1. D023 HfAl$_{3}$ [I4/mmm, no. 139]: r²SCAN atomic volume 16.9 Å³ per atom
2. TlMg$_{2}$SbO$_{6}$ [R3, no. 146]: evGW0 from r²SCAN smallest direct gap from eigenvalue self-consistent GW0 3.59 eV
3. IrSi$_{3}$As$_{3}$ [P1, no. 1]: r²SCAN modulus of elasticity in shear 84.2 GPa, Young modulus 206 GPa
4. (100) Er$_{2}$HfS$_{5}$ surface [C2/m, no. 12]: r²SCAN+rVV10 (remark: 4f levels left out) E$_{vac}$ − E$_{VBM}$ 6.38 eV
5. (100) LiCa$_{5}$BiS$_{2}$F$_{10}$ surface [I4mm, no. 107]: r²SCAN surface energy per unit area 0.63 J m⁻²
6. ordered Cs$_{0.5}$Rb$_{0.5}$IrTaO$_{6}$ [Imm2, no. 44], temperature: 300: Boltzmann equation in r²SCAN mode-averaged phonon linewidth normalized by frequency at 300 K with the r2SCAN meta-GGA 3.5 %, coherence fraction κ$_{C}$/(κ$_{P}$ + κ$_{C}$) at 300 K from r2SCAN BTE calculations 16.85 %
7. TaNbO$_{3}$F$_{3}$ [R3m, no. 160]: GGA-PBEsol modulus of elasticity in shear 66 GPa, Young modulus 173 GPa
8. orthorhombic PdSi: r²SCAN atomic volume 14.8 Å³ per atom [measured: volume = 14.51 Å³/atom (diffraction)]
9. HoNiP [P6$_{3}$/mmc, no. 194]: r²SCAN E$_{f}$ -1.34 eV per atom
10. Li3MgPt4Te4 [P-43m]: r²SCAN+rVV10 a* minus b* in the CIE L*a*b* colour space -2.0
11. ZrNb$_{2}$ [P-3m1, no. 164]: r²SCAN+D4 bulk modulus B 138 GPa
12. Li10Ca9La6Mg4Au16Te15 [P4/mmm]: r²SCAN magnetic moment per atom 0.00 μB/atom